Calculated properties

When TaSTe in P-6m2 is calculated with MACE-MPA-0 (machine-learned potential) (remark: doubtful: it includes the strain energy of another functional's geometry), the formation energy is -0.64 eV per atom.

When monoclinic ordered W₀.₅Mo₀.₅Si₂ in C2/m (+2.25% biaxial strain in the (001) plane) is calculated with r2SCAN, the density of states within about 0.2 eV of the Fermi level is 0.095 states/eV per atom.

We ran LDA on clinopyroxene calcium magnesium disilicate (+2% biaxial strain in the (001) plane) and found that its lattice constant a is 9.868 Å, its lattice constant b is 8.945 Å, its lattice constant c is 5.195 Å, its density is 3.274 g/cm³, its mean distance to the nearest neighbour is 1.730 Å and its shortest distance from Ca to its first shell of neighbours is 2.309 Å. Experiment gives CaMgSi2O6 (C2/c) a = 9.743, b = 8.923, c = 5.251 Å (on the paper's own axes). Experiment gives unstrained CaMgSi2O6 (diopside, C2/c) a density of 3.29 g/cm³ (single crystal).

When monoclinic Nb₃SnS₆Se₂ in Pm is calculated with PBE+D3(BJ), the density is 5.060 g/cm³, the mean distance to the nearest neighbour is 2.485 Å, the lattice constant a is 5.977 Å, the lattice constant b is 3.418 Å, the lattice constant c is 12.05 Å and the β of the conventional cell is 94.61 °.

We ran GFN1-xTB (tight binding) on GeSi7 in R3 (+0.8% biaxial strain in the (0001) plane) and found that its volume is 20.7 Å³ per atom.

When tetragonal platinum monoxide is calculated with PBEsol, the volume is 12.7 Å³ per atom. Measurements on PtO (P42/mmc) find a volume of 12.34 Å³/atom (diffraction).

When trigonal Ag₂Sn₃ in P3̄m1 (-2% uniaxial strain along [11-20]) is calculated with PBE, the volume is 25.2 Å³ per atom.

When beta′-TaRu is calculated with LDA, the density of states within about 0.2 eV of the Fermi level is 0.962 states/eV per atom and the mean Fermi velocity is 5.204 10⁵ m/s.